Task: estimate the HSE06 result for tellurium substituting for bromine (Te$_{Br}$) in KBr (space group R$\bar{3}$m) (1-in-16 doping, with -2.4% equibiaxial strain parallel to (111)).
Answer: theoretical widest gap in the density of states around E$_F$ 2.755 eV, theoretical electronic gap between occupied and empty levels 1.287 eV, total spin magnetic moment of the cell 1 μ_B and maximum spin magnetic moment on a single atom 0.470 μ_B
When undoped KBr (Fm-3m) is measured, the band gap is 7.6 eV.

Q: What does PBE give for zincblende GaAs (space group F$\bar{4}$3m)?
A: The compression modulus is 61 GPa.
Experiment gives it a bulk modulus of 74.66 GPa (298 K, isothermal).

Q: What does rVV10 give for an isolated sheet of orthorhombic PdS$_2$ (2-layer)?
A: The electron affinity (EA) is 4.7 eV.

Q: What does HSE06@PBE give for an isolated sheet of ordered W$_{0.5}$Mo$_{0.5}$Se$_2$ (space group Pmma) (2-layer)?
A: The theoretical bandgap is 1.6 eV.
When W0.5Mo0.5Se2 (monolayer, P63/mmc) is measured, the optical gap is 1.65 eV (monolayer, 12 K, photoluminescence).

Q: What does r2SCAN give for the (111) surface of HfRh3 (space group Pm-3m) (11.2 Å film)?
A: The average DOS within approximately ±0.2 eV of the Fermi level is 0.932 states/eV per atom.

Task: estimate the PBEsol result for HfTa2Nb2C5 (space group Cm).
Answer: mean atomic volume 11 Å^3/atom

Q: What does LDA give for zinc-blende CdS (space group F-43m)?
A: The theoretical bandgap is 0.9 eV.
As measured, CdS (F-43m) has a band gap of 2.4 eV (sphalerite).

Task: estimate the PW91 result for AgAuY$_2$O$_4$ (space group P$\bar{6}$m2).
Answer: theoretical widest gap in the density of states around E$_F$ 2.472 eV and theoretical electronic gap between occupied and empty levels 2.472 eV

Q: What does PBEsol give for a neutral Sc vacancy (site 2 of 3) in YSc3InN5 (space group Cm) (30-atom cell)?
A: The mean radial displacement of the defect's first coordination shell (positive outward) is 0.183 Å and the displacement d$_{max}$ of the most displaced host atom is 0.243 Å.

Q: What does LDA give for the (110) surface of NiAs2 (space group Fm-3m) (8.3 Å film)?
A: The specific surface energy is 0.9 J/m^2.

Q: What does PBE give for the (10$\bar{1}$0) facet of Sc$_2$GaN$_3$ (space group P$\bar{3}$m1) (8.1 Å slab)?
A: The electron affinity (EA) is 3.2 eV.

Task: estimate the r2SCAN result for ordered ZnS$_{0.8}$Se$_{0.2}$ (space group R3m) (remark: doubtful: it includes the strain energy of another functional's geometry).
Answer: formation energy from the elements -0.9 eV/atom

Q: What does PBEsol give for the (110) facet of NaAuPb (space group Fmmm) (9.8 Å slab)?
A: The workfunction is 3.3 eV.

Q: What does WC give for the (10-11) surface of Fe3Ni2 (space group R-3m) (9.9 Å film)?
A: The specific surface energy is 3.0 J/m^2.

Q: What does PET-OMat-S (machine-learned potential) give for NiGe (space group Pmmn)?
A: The formation energy from the elements is -0.2 eV/atom.

Q: What does PBEsol give for a slab model of the (111) surface of Ag (~10 Å thick, outermost Ag replaced by Sn)?
A: The workfunction is 4.0 eV.

Q: What does HSE06@PBE give for an isolated sheet of TlI (space group Cmcm) (4-layer)?
A: The theoretical lowest direct band-gap energy E$_{dir}$ is 2.688 eV.
Measurements on bulk TlI (Cmcm) find a band gap of 2.87 eV (single crystal, 2 K, polarised reflectance).

Q: What does PBEsol give for neutral interstitial oxygen (O$_{i}$) in α-MoSi$_2$ (space group I4/mmm) (cell size N$_{atoms}$ = 27)?
A: The displacement d$_{max}$ of the most displaced host atom is 0.260 Å.

Q: What does r2SCAN give for boron substituting for carbon (B$_{C}$) in Zr$_3$CN$_2$ (space group P$\bar{1}$) (1/4 substitution)?
A: The average DOS within approximately ±0.4 eV of the Fermi level is 0.263 states/eV per atom.

Task: estimate the HSE06 result for bismuth substituting for sulfur (Bi$_{S}$) in a sheet of WSSe (1/12 substitution) (remark: doubtful).
Answer: total spin magnetic moment of the cell 1 μ_B

Q: What does r2SCAN give for nitrogen substituting for carbon (N$_{C}$) in Si$_2$CGe (space group P6$_3$mc) (1/8 substitution) (remark: doubtful: it includes the strain energy of another functional's geometry)?
A: The substitutional energy is 0.1 eV.

Q: What does PBEsol give for the (001) surface of Si2C (space group Fd-3m) (6.1 Å film)?
A: The average nearest-neighbor distance ⟨d$_{NN}$⟩ is 1.980 Å, the film thickness t from the outermost nuclear positions is 3.968 Å and the minimum atomic pair distance r$_{min}$ is 1.974 Å.

Q: What does LDA give for a sheet of α-SnO (space group P4/nmm) (1 layer)?
A: The electron affinity (EA) is 2.5 eV.
In the lab, SnO (P4/nmm) shows an electron affinity of 3.8 eV (printed film about 4 nm thick, UPS).

Q: What does LDA give for the (110) facet of TiNbRuAl$_2$ (space group I4mm) (4.3 Å slab)?
A: The workfunction is 4.1 eV.